First-principles data

compound  symmetry  system  method  remark  top zone-centre optical mode [cm-1]  experiment
SnCdSSe  No. 25  -  PBE  without LO-TO splitting  211  -
CuCo₂O₂S₂  No. 74  -  SevenNet-0 (machine-learned potential)  doubtful: it relaxed to a cell whose proportions differ from the given one's by over 8%; without LO-TO splitting  719  -
WS₂  No. 194  +2% biaxial (0001) strain at constant perpendicular cell length  LDA  without LO-TO splitting  433  unstrained WS2 (P63/mmc): highest zone-centre phonon = 438.3 cm⁻¹ (powder, 300 K, infrared reflectance)
Sc4YBN6  P3m1  -  MACE-MPA-0 (machine-learned potential)  without LO-TO splitting  1082  -